DFT results

With PET-OMAD-S (machine-learned potential), we obtain for tetragonal WGeSi(110) in I4mm (film thickness 9.2 Å) a surface energy of 1.95 J/m².
Calculations on a V_{Ga}[0] center (site 2 of 3) in monoclinic GaAlN2 in Cm (vs. pure elements, 24 atoms/cell) with TPSS (remark: doubtful: it includes the strain energy of another functional's geometry) yield a formation energy of 7.11 eV.
Calculations on MgZn2-type Be2Cr(10-10) (film thickness 3.6 Å) with vdW-DF-cx (remark: doubtful) yield a calculated band gap of 0.00 eV.
With DFT-r2SCAN, we obtain for a Ni_{Li} center (site 2 of 2) in rhombohedral Li2ZrTeO6 in R3 (1-in-8 replacement) a substitution energy of 3.64 eV.
With DFT-PBE, we obtain for a N_{O} center in cubic CeO2 (1-in-16 replacement) a lattice constant a of 5.473 Å, a mean distance from the doped site to its 4 nearest neighbours of 2.378 Å and a change in volume per atom of 0.501 %.
Calculations on hexagonal LiGaGe in P6_3mc with DFT-PBEsol yield a volume of 17.2 Å³ per atom. In experiments on LiGaGe (P63mc), the volume is 17.07 Å³/atom (diffraction).
Calculations on the (100) surface of Ni2CuSn in Ama2 (6.4 Å film) with DFT-PBE yield a work function of 4.60 eV.
With DFT-PBEsol, we obtain for β-ZrSi in Cmcm a lattice constant a of 3.731 Å, a lattice constant b of 9.886 Å and a lattice constant c of 3.745 Å. In the lab, ZrSi (Cmcm) shows a = 3.752, b = 9.9, c = 3.749 Å (powder, Debye-Scherrer X-ray diffraction, on the paper's own axes).
With MACE-MPA-0+D3(BJ) (machine-learned potential), we obtain for hexagonal Li3P(10-10) in P6_3/mmc (film thickness 10.9 Å) a surface energy of 1.77 J/m².
Calculations on alpha-GeSe in Pnma with DFT-PBEsol (remark: doubtful: it includes the strain energy of another functional's geometry) yield a formation energy of -0.23 eV per atom. When it is measured, the formation enthalpy is -50.3 kJ/mol (298.15 K, fluorine combustion calorimetry).
With SCAN, we obtain for orthorhombic SnGeO4(100) in Pmn2_1 (film thickness 9.3 Å) an ionization potential of 7.02 eV.
Calculations on tetragonal CaN2 in I4/mmm with r²SCAN+D3(BJ) yield a density of states within about 0.4 eV of the Fermi level of 0.451 states/eV per atom.
With DFT-PBEsol, we obtain for a V_{Zr}[0] center in a sheet of HfZr2S6 (vs. pure elements, 27 atoms/cell) a formation energy of 7.11 eV.
Calculations on trigonal Ga2NAs in P3m1 with DFT-r2SCAN yield a density of states within about 0.4 eV of the Fermi level of 0.098 states/eV per atom.
Calculations on monoclinic In2GaAl2P5 in Cm with DFT-PBEsol yield a mean distance from In to its 4 nearest neighbours of 2.502 Å.
Calculations on Na3AgC2O6 in P-6m2 with PBEsol+D3 yield a calculated band gap of 1.56 eV.
With HSE06@PBE, we obtain for Hf2ZrS6 in R-3 a calculated widest gap near the Fermi level of 1.728 eV and a calculated gap between filled and empty levels of 1.728 eV.
With SevenNet-0+D3(BJ) (machine-learned potential), we obtain for rhombohedral Al3GaO6 in R3 a formation energy of -2.84 eV per atom.
With DFT-PBE, we obtain for AlN in Fm-3m a volume of 8.5 Å³ per atom. When AlN (P63mc) is measured, the volume is 10.43 Å³/atom (diffraction).
With DFT-PBE, we obtain for a V_{Na}[0] center in tetragonal NaCuO in I4/mmm (vs. pure elements, 36 atoms/cell) a formation energy of 2.41 eV.
With DFT (LDA), we obtain for trigonal Hg2SSe(11-20) in P3m1 (film thickness 8.5 Å) an ionization potential of 5.75 eV.
With RPBE, we obtain for a Ga_{Si} center (next to 2 As and 2 P) in monoclinic Be2Si2As3P in Pm (1-in-8 replacement) (remark: doubtful: it includes the strain energy of another functional's geometry) a substitution energy of -0.43 eV.
Calculations on a H_{i}[0] center in alpha-WO3 in P4/ncc (W-rich limit, 32-atom supercell) with DFT-r2SCAN yield a formation energy of -0.24 eV.
Calculations on orthorhombic MgCdZnO3 in Imm2 with HSE06@PBE yield a calculated smallest direct gap of 2.307 eV.